Heusler Ni2MnSn (Fm-3m): calculated and measured properties

### Net moment
| source | value | notes |
|---|---|---|
| GGA-PBE | 1.021 μB/atom | calculated |
| rev-vdW-DF2 | 1.005 μB/atom | calculated |
| r2SCANh | 1.17 μB/atom | calculated |
| vdW-DF-cx | 1.008 μB/atom | calculated |
| BLYP | 0.979 μB/atom | calculated |
| PBE+D3 | 1.008 μB/atom | calculated |
| LAK | 1.225 μB/atom | calculated |
| GGA-PBEsol | 0.988 μB/atom | calculated |
| HSE | 1.185 μB/atom | calculated |
| LDA | 0.942 μB/atom | calculated |
| WC | 1.01 μB/atom | calculated |
| BEEF-vdW | 1.042 μB/atom | calculated |
| r²SCAN | 1.107 μB/atom | calculated |
| PBE0 | 1.15 μB/atom | calculated |
| experiment | 0.995 μB | saturation moment per atom, L2_1 Heusler |
| experiment | 1.05 μB | saturation moment per atom, L2_1 Heusler |
| experiment | 1.02 μB | saturation moment per atom |
| experiment | 1.012 μB | saturation moment per atom, saturation magnetisation |